1. Ti₅Pt₃Ni₂Ge₅ (C2), In at the Ge position (site 1 of 3), on 1 of 10 sublattice sites: HSE computed maximum gap around the Fermi energy 0.867 eV, computed electronic gap between occupied and empty levels 0.000 eV
2. InGa₅P₄As₂ (C222), neutral vacancy on the Ga sublattice (site 2 of 3), cell size N_atoms = 24: r2SCAN+D3(BJ) computed maximum gap around the Fermi energy 1.261 eV, computed electronic gap between occupied and empty levels 0.000 eV
3. MgY2O4 (Imma), neutral Mg vacancy, 28-atom cell: HSE (remark: doubtful: the cell, or its vacuum, may be too small for this result) computed maximum gap around the Fermi energy 2.799 eV, computed electronic gap between occupied and empty levels 1.927 eV
4. InGa4AlAs6 (Pm), neutral In vacancy, 48-atom cell: HSE computed maximum gap around the Fermi energy 0.782 eV, computed electronic gap between occupied and empty levels 0.000 eV
5. RbKAuP (Amm2), Ge at the P position (6-fold site), on 1 of 8 sublattice sites: DD-PBE0 computed maximum gap around the Fermi energy 1.241 eV, computed electronic gap between occupied and empty levels 1.241 eV, total spin moment per cell 1 Bohr magnetons, highest spin moment of any atom 0.230 Bohr magnetons
6. InAl₂As₃ (Cc), Pb at the In position, on 1 of 8 sublattice sites: WC computed maximum gap around the Fermi energy 0.662 eV, computed electronic gap between occupied and empty levels 0.000 eV
7. ZrTiI4, neutral I vacancy (site 2 of 4) in a sheet, 36-atom cell: HSE (remark: doubtful: the cells may be in different spin or electronic states, so their differences needn't come from the stated change) computed maximum gap around the Fermi energy 0.853 eV
8. Th₂N₂Se (P3̄m1), Te at the Se position, on 1 of 6 sublattice sites: GGA-PBEsol computed maximum gap around the Fermi energy 1.195 eV, computed electronic gap between occupied and empty levels 1.195 eV
9. Na₂CdMnCl₆ (R3): HSE computed maximum gap around the Fermi energy 4.060 eV, computed electronic gap between occupied and empty levels 4.060 eV, highest spin moment of any atom 4.579 Bohr magnetons
10. ordered Cs₀.₅K₁.₅AuSb (Pm), neutral vacancy on the Cs sublattice, cell size N_atoms = 32: r2SCAN+rVV10 computed maximum gap around the Fermi energy 0.962 eV, computed electronic gap between occupied and empty levels 0.000 eV
11. ordered Zr₀.₅Ti₀.₅Ge₂O₆ (C2), neutral vacancy on the O sublattice (site 3 of 6), cell size N_atoms = 36: HSE computed maximum gap around the Fermi energy 2.886 eV, computed electronic gap between occupied and empty levels 2.886 eV
12. delafossite YCuO₂ (R3̄m): DD-RSH-CAM computed maximum gap around the Fermi energy 5.097 eV, computed electronic gap between occupied and empty levels 5.097 eV; vs experiment: YCuO2 (phase not stated): optical gap = 3.5 eV
13. Se₂S (P1), neutral Se-on-S antisite defect (site 1 of 2), cell size N_atoms = 36: DFT-LDA computed maximum gap around the Fermi energy 0.999 eV, computed electronic gap between occupied and empty levels 0.999 eV
14. tetragonal barium tungstate, Ce at the Ba position, on 1 of 4 sublattice sites: PBEsol+SOC (remark: doubtful: the moment doesn't fit the electron count, so bands are partly filled on this k-mesh) computed maximum gap around the Fermi energy 3.911 eV, computed electronic gap between occupied and empty levels 0.000 eV
15. gallium tantalate (GaTaO₄) (I4₁md): RS-DDH computed maximum gap around the Fermi energy 4.497 eV, computed electronic gap between occupied and empty levels 4.497 eV; vs experiment: GaTaO4 (P2/c): band gap = 4.61 eV (powder, diffuse reflectance)
16. Ba₂InSbSe₅ (P2₁): BEEF-vdW computed maximum gap around the Fermi energy 0.887 eV, computed electronic gap between occupied and empty levels 0.887 eV; vs experiment: Ba2InSbSe5 (orthorhombic): band gap = 1.92 eV
17. In4SiS4 (Cc): HSE computed maximum gap around the Fermi energy 1.090 eV, computed electronic gap between occupied and empty levels 1.090 eV
18. Cu2GaAlS4 (I-42m), Br substituting for S, 1 in 16: DFT-LDA computed maximum gap around the Fermi energy 0.499 eV, computed electronic gap between occupied and empty levels 0.000 eV
19. ordered TiCl₁.₅I₁.₅ (P6̄2m), Br at the I position, on 1 of 9 sublattice sites: HSE06+D3(BJ) computed maximum gap around the Fermi energy 1.668 eV, computed electronic gap between occupied and empty levels 1.668 eV
20. ordered Hf₀.₅Zr₀.₅S₀.₇₅Se₁.₂₅ (P1): M06-2X computed maximum gap around the Fermi energy 3.480 eV, computed electronic gap between occupied and empty levels 3.480 eV
21. ordered CdS₀.₆Se₀.₄ (Cm), Te at the S position (site 1 of 2), on 1 of 9 sublattice sites: HSE computed maximum gap around the Fermi energy 1.659 eV, computed electronic gap between occupied and empty levels 1.659 eV
22. Cd3PI3 (Pm), As substituting for P, 1 in 4: GGA-PBEsol computed maximum gap around the Fermi energy 1.234 eV, computed electronic gap between occupied and empty levels 1.234 eV
23. AlPS₃Se (P1): HSE computed maximum gap around the Fermi energy 3.123 eV, computed electronic gap between occupied and empty levels 3.123 eV
24. Sn₃Si₄Ge₇ (Imm2), Al at the Si position (site 4 of 4), on 1 of 8 sublattice sites: HSE computed maximum gap around the Fermi energy 0.486 eV, computed electronic gap between occupied and empty levels 0.000 eV